Calculated properties

We ran PET-OMAD-S+D3(BJ) (machine-learned potential) on BaMg2Bi2 in P-3m1 (+1.5% biaxial strain in the (0001) plane) and found that its volume is 32.3 Å³ per atom. In experiments on unstrained BaMg2Bi2 (P-3m1), the volume is 33.63 Å³/atom (diffraction).

We ran PBEsol on kappa-Fe3AlC in Pm-3m (-0.75% (110) biaxial strain) and found that its volume is 10.1 Å³ per atom.

We ran LDA on beta-GaS in P63/mmc and found that its volume is 20.7 Å³ per atom. Experimentally, it has a volume of 21.57 Å³/atom (diffraction).

When Hg2SSe in P3m1 is calculated with vdW-DF, the volume is 30.6 Å³ per atom.

We ran r2SCAN on Pb2NbSnO6 in P4/mmm and found that its volume is 13.6 Å³ per atom.

When LaHfN2 in P4/mmm is calculated with PET-OMat-S (machine-learned potential), the volume is 15.0 Å³ per atom.

We ran SCAN on SnPbSi6 in P-42m and found that its volume is 23.6 Å³ per atom.

We ran PBEsol on CdZnAl4O8 in F-43m (pressurized to 20 GPa) and found that its volume is 9.2 Å³ per atom.

We ran PET-OMAD-S (machine-learned potential) on Pt2In3Ga in P-4m2 (at 4.5 GPa) and found that its volume is 19.8 Å³ per atom.

When InBPSb in R3m (at 3 GPa) is calculated with MACE-MPA-0 (machine-learned potential), the volume is 21.4 Å³ per atom.

When GeBi2Te4 in R3m is calculated with optB88-vdW, the volume is 34.8 Å³ per atom. Measurements on GeBi2Te4 (R-3m) find a volume of 29.61 Å³/atom (diffraction).

We ran rev-vdW-DF2 on AlN in F-43m and found that its volume is 10.6 Å³ per atom. When AlN (P63mc) is measured, the volume is 10.43 Å³/atom (diffraction).